DFT results

Calculations on Rb2Ra2S3 (space group C2/m) with DFT (PBEsol) yield a volume of 41.8 Å³/atom.
Calculations on Sr2Mg3O5 (space group Immm) (+0.8% uniaxial strain along [001]) with HSE06 hybrid DFT yield a lowest optical phonon at the zone centre (negative if imaginary) of -101.0 cm⁻¹.
With r2SCAN meta-GGA, we obtain for ScGaN2 (space group R-3m) (+1% uniaxial strain along [0001]) an energy relative to the unstrained cell of 1.302 meV/atom and a uniaxial stress, positive in tension of 4.124 GPa.
With r2SCAN+D3(BJ)-ATM, we obtain for K2ThSnSe4 (space group P2/m) a calculated band gap of 1.53 eV.
Calculations on tetragonal Cu2CdGeSe4 (+1.6% uniaxial strain along [100], other dimensions held) with PET-OMat-S+D3(BJ) (machine-learned potential) (remark: without LO-TO splitting) yield a highest zone-center phonon of 260 cm-1. Measurements on unstrained Cu2CdGeSe4 (Pmn21) find a highest zone-centre phonon of 277 cm⁻¹ (powder, 295 K, micro-Raman).
With BEEF-vdW, we obtain for Ti2AlC MAX phase (space group P63/mmc) a volume of 13.9 Å³/atom.
With DFT (PBEsol), we obtain for Cs3Rb5S4 (space group Pm) a formation energy of -1.03 eV/atom.
Calculations on HgCd2SSe2 (space group P3m1) with r2SCAN meta-GGA yield a density of 7.618 g/cm³, a mean distance to the nearest neighbour of 2.794 Å, a lattice constant a of 3.982 Å, a lattice constant c of 9.768 Å and a mean distance from the Hg site to its 6 nearest neighbours of 2.831 Å.
With HSE06 hybrid DFT, we obtain for LuYO4 (space group Cm) a calculated smallest direct gap of 5.929 eV.
With r2SCAN meta-GGA, we obtain for Pt8NiPd (space group P4/m) (+1.6% biaxial strain in the (001) plane) (remark: doubtful: the run may have ended in a false, metastable or unconverged electronic or spin state) a density of states within about 0.2 eV of the Fermi level of 1.349 states/eV per atom, a spin polarisation near the Fermi level of -23.72 %, a largest spin moment on one atom of 1.082 μB and an energy relative to the unstrained cell of 5.100 meV/atom.
With r2SCAN meta-GGA, we obtain for Ga3AlN2P2 (space group Cmm2) a lowest optical phonon at the zone centre (negative if imaginary) of 129.1 cm⁻¹.
With DFT (PBEsol), we obtain for alpha-NaFeO2-type SrHfN2 (space group R-3m) (remark: without LO-TO splitting) a highest zone-center phonon of 601 cm-1.
With PET-MAD-S 1.6 (machine-learned potential), we obtain for MoN2 (space group P-6m2) (remark: without LO-TO splitting) a highest zone-center phonon of 1097 cm-1.
Calculations on Ca2Zn3 (space group Immm) with DFT (PBEsol) yield a formation energy of -0.25 eV/atom.
Calculations on In3TeIS (space group P3m1) with r2SCAN meta-GGA yield a formation energy of -0.45 eV/atom.
Calculations on MoRh2 (space group Immm) with DFT (PBEsol) yield a density of states within about 0.2 eV of the Fermi level of 1.070 states/eV per atom, a mean Fermi velocity of 3.871 10⁵ m/s, a shear modulus (Hill average) of 138.6 GPa, a Young's modulus (Hill average) of 359.8 GPa, a Drude plasma energy (mean over directions) of 6.620 eV and a resistivity times mean free path, ρλ (mean over directions) of 5.855 10⁻¹⁶ Ω m².
With MACE-MPA-0 (machine-learned potential), we obtain for NiGa2S4 (space group I-4) a formation energy of -0.50 eV/atom.
Calculations on Ba2Mg2Sb2O (space group P63/mmc) with PET-OMat-S (machine-learned potential) yield a volume of 29.3 Å³/atom.
Calculations on MgCdZnO3 (space group Imm2) with r2SCAN meta-GGA (remark: without LO-TO splitting) yield a highest zone-center phonon of 567 cm-1.
With GFN1-xTB (tight binding), we obtain for In2Ga2BAs5 (space group I-4m2) (remark: without LO-TO splitting) a highest zone-center phonon of 519 cm-1.
Calculations on TiZr3 (space group Pm-3m) with r2SCAN meta-GGA yield a density of states within about 0.2 eV of the Fermi level of 1.515 states/eV per atom, a mean Fermi velocity of 3.929 10⁵ m/s, a Drude plasma energy (mean over directions) of 5.838 eV, a Drude plasma energy (in the basal plane) of 5.845 eV, a Drude plasma energy (along c) of 5.825 eV and a resistivity times mean free path, ρλ (mean over directions) of 6.403 10⁻¹⁶ Ω m².
Calculations on YLaAl4 (space group F-43m) with r2SCAN meta-GGA yield a formation energy of -0.54 eV/atom.
Calculations on MgNbCu4 (space group F-43m) with SCAN yield a volume of 13.4 Å³/atom.
With rev-vdW-DF2, we obtain for BaIrRhO6 (space group P312) (-1% uniaxial strain along [0001]) a density of states within about 0.2 eV of the Fermi level of 0.647 states/eV per atom.
With r2SCAN meta-GGA, we obtain for Cu4ZnAl (space group C2/m) (remark: doubtful: it relaxed to a cell whose proportions differ from the given one's by over 8%) a bulk modulus of 145 GPa.
With PET-OMat-S (machine-learned potential), we obtain for In2AlN2As (space group P3m1) an elastic constant C44 of 20.40 GPa, a Poisson's ratio (Hill average) of 0.365, a Vickers hardness (empirical estimate) of 3.907 GPa, a longitudinal speed of sound in a polycrystal of 4.695 km/s, a transverse speed of sound in a polycrystal of 2.163 km/s and an elastic Debye temperature of 276.9 K.
With DFT (PBEsol), we obtain for LuSc3N4 (space group P-43m) (remark: without LO-TO splitting) a highest zone-center phonon of 602 cm-1.
Calculations on CaMg4Ge3 (space group P4/mmm) with r2SCAN meta-GGA yield a calculated band gap of 0.00 eV.
With DFT (PBEsol), we obtain for TiIr2 (space group Cmmm) a bulk modulus of 293 GPa.
With DFT (PBEsol), we obtain for RbNaCaH4 (space group I4mm) (remark: without LO-TO splitting) a highest zone-center phonon of 1280 cm-1.
Calculations on CoNiCuSn2 (space group P3m1) with HSE06 hybrid DFT yield a density of states within about 0.2 eV of the Fermi level of 0.379 states/eV per atom.
With r2SCAN meta-GGA, we obtain for Sc4Mn5RuSn2 (space group C2/m) a density of 6.138 g/cm³, a mean distance to the nearest neighbour of 2.796 Å, a lattice constant a of 14.09 Å, a lattice constant b of 4.619 Å, a lattice constant c of 8.011 Å and a β of the conventional cell of 124.6 °.